Q: What does GW (G₀W₀@PBE) give for Zr2PtNiSn2 (R3m)?
A: The calculated direct band gap is 1.313 eV.

Task: estimate the DFT (r2SCAN) result for TiNbO$_{4}$ (titanium niobium oxide) (Pca2$_{1}$).
Answer: net magnetic moment μ 0.16 μ_B/atom

Task: estimate the PET-OMat-S (machine-learned potential) result for Na$_{6}$PbWO$_{8}$ (sodium lead tungsten oxide) (P2).
Answer: B$_{0}$ 61 GPa

Task: estimate the DFT-PBE result for Pb2CGe (P3m1).
Answer: volume per atom 26.4 A^3/atom

Q: What does r²SCAN+D3(BJ) give for S$_{2}$Se$_{2}$TaW (P3m1) (+1% biaxial strain in the (0001) plane)?
A: The out-of-plane strain ε$_{⊥}$ for the (0001) orientation is -0.282 %.

Task: estimate the DFT-PBE result for AuCu I (+1% biaxial strain in the (001) plane) (remark: without LO-TO splitting).
Answer: ω$_{max}$(Γ) 183 cm-1

Q: What does PET-OMat-S (machine-learned potential) give for ordered Sn$_{0.1}$Si$_{0.9}$ (R3m)?
A: The Hill shear modulus is 51.85 GPa, the E$_{Hill}$ is 127.0 GPa, the elastic stiffness c11 is 150.3 GPa, the elastic stiffness c12 is 40.11 GPa, the elastic stiffness c13 is 35.74 GPa and the elastic stiffness c33 is 168.8 GPa.

Task: estimate the HSE06@PBE result for β-bismuth monoiodide (started as C2/m (form 1)).
Answer: calculated direct band gap 1.005 eV
Experimentally, BiI (C2/m) has a band gap of 0.12 eV (at 316 K, by angle-resolved photoemission, on a single crystal).